Simulation summary

Task: estimate the r2SCAN result for h-TiAl2 (010) (slab thickness = 6.1 Å).
Answer: calculated band gap 0.00 eV

Task: estimate the LDA result for alpha-quartz SiO2 (0001) in #154 (slab thickness = 7.3 Å).
Answer: calculated band gap 3.72 eV
Measurements on bulk SiO2 (quartz, P3121) find a band gap of 9.0 eV (approximate).

Task: estimate the r2SCAN+rVV10 result for orthorhombic Au2SO4 in #70.
Answer: calculated band gap 1.26 eV

Task: estimate the r2SCAN result for orthorhombic LiGe2N3 in #36.
Answer: calculated band gap 3.48 eV
Experimentally, it has a band gap of 4.16 eV.

Task: estimate the HSE06 result for a (110) slab of InN (≈8-Å-thick layer).
Answer: calculated band gap 0.00 eV

Task: estimate the PBEsol result for rhombohedral ordered GaP0.6As0.4 (11-20) in #160 (slab thickness = 7.8 Å).
Answer: calculated band gap 1.02 eV
As measured, bulk GaP0.6As0.4 (alloy, F-43m) has a band gap of 2.1 eV (300 K).

Q: What does HSE06 give for rock-salt MgS in Fm-3m?
A: The calculated band gap is 3.74 eV.

Task: estimate the LDA result for a (010) film of Hg2ZnTe3 (about 13 Å thick ({110} on the underlying cubic axes)).
Answer: calculated band gap 0.58 eV

Q: What does PBE give for a 2D sheet of 1T-CoTe2 (2-layer)?
A: The calculated band gap is 0.00 eV.
Experimentally, bulk CoTe2 (Pnnm) has a band gap of 0 eV (a metal, no gap).

Task: estimate the HSE06@PBE result for the (001) surface of MgO in Fm-3m (6.2 Å film).
Answer: calculated band gap 5.11 eV
In the lab, bulk MgO (rock-salt, Fm-3m) shows a band gap of 7.8 eV (approximate).

Task: estimate the PBEsol result for hexagonal AlVC2 (11-20) in #186 (slab thickness = 8.2 Å).
Answer: calculated band gap 0.43 eV

Q: What does HSE06@PBE give for cubic perovskite LiBaF3?
A: The calculated band gap is 8.79 eV.
Measurements on it find an optical gap of 10.08 eV (single crystal, VUV absorption edge).

Task: estimate the PBE result for rhombohedral ZrNbC2 (11-20) in #166 (slab thickness = 4.9 Å).
Answer: calculated band gap 0.00 eV

Task: estimate the PBE0@PBE result for a (001)-oriented surface of halite (NaCl) (slab thickness = 5.6 Å).
Answer: calculated band gap 7.16 eV
Measurements on bulk NaCl (NaCl type, Fm-3m) find a band gap of 8.5 eV.

Q: What does vdW-DF-cx give for a 2D sheet of tetragonal VMoO5 in #85 (2-layer)?
A: The calculated band gap is 0.00 eV.
In experiments on bulk VMoO5 (P4/n), the optical gap is 0.9 eV (direct allowed plot, lower of two edges, photoacoustic spectroscopy).

Task: estimate the PBEsol result for the (11-20) surface of InGaNSb in P3m1 (7.7 Å film).
Answer: calculated band gap 0.19 eV

Q: What does r2SCAN give for monoclinic LaLuY2O6 (010) in #8 (slab thickness = 3.6 Å)?
A: The calculated band gap is 3.15 eV.

Q: What does PBE+D3(BJ) give for beta-V2O5 in #11?
A: The calculated band gap is 1.46 eV.
Measurements on V2O5 (Pmmn) find a band gap of 2.35 eV.

Q: What does mBJ give for scheelite-type KTcO4 in #88?
A: The calculated band gap is 4.08 eV.

Q: What does PBEsol give for rhombohedral Mn4Cu (10-11) in #166 (slab thickness = 6.4 Å) (remark: doubtful)?
A: The calculated band gap is 0.00 eV.

Task: estimate the GLLB-SC result for ZrHf2TiO8 in Pm.
Answer: calculated band gap 6.10 eV

Task: estimate the rev-vdW-DF2 result for monoclinic GaAl5As6 in #8.
Answer: calculated band gap 1.04 eV

Q: What does PBE0 give for tetragonal Al3As2Sb in #119?
A: The calculated band gap is 2.47 eV.

Task: estimate the HSE06 result for hexagonal KCaCO3F in #187.
Answer: calculated band gap 6.07 eV

Q: What does HSE06@PBE give for monoclinic ordered Mg0.8Zn0.2O (100) in #12 (slab thickness = 17.2 Å)?
A: The calculated band gap is 1.79 eV.

Task: estimate the r2SCAN result for monoclinic Ag4Pb2HfSnSe8 in #5.
Answer: calculated band gap 0.89 eV

Q: What does HSE03 give for cubic BaSrTi2O6 in #225?
A: The calculated band gap is 3.05 eV.
Experiment gives Ba0.5Sr0.5TiO3 (alloy, Pm-3m) an optical gap of 3.96 eV (film).

Q: What does HSE06 give for monoclinic TaVNb2O10 in #6?
A: The calculated band gap is 2.73 eV.

Q: What does PBEsol give for a (11-20) slab of CaAl2Si2 (≈8 Å thick, Ca → Mg substitution at the outermost Ca sites) (remark: doubtful: the gap is so narrow that the bands may be crossed or inverted)?
A: The calculated band gap is 0.11 eV.

Task: estimate the PBEsol+D3(BJ) result for monoclinic ZnGa2Te4 in #5.
Answer: calculated band gap 0.95 eV
When ZnGa2Te4 (defect chalcopyrite, I-4) is measured, the band gap is 1.35 eV (298 K, structure assignment uncertain).

Task: estimate the PBE0@PBE result for orthorhombic K2S3 in #36.
Answer: calculated band gap 3.02 eV

Task: estimate the WC result for monoclinic TaReSi4 (100) in #12 (slab thickness = 7.9 Å).
Answer: calculated band gap 0.00 eV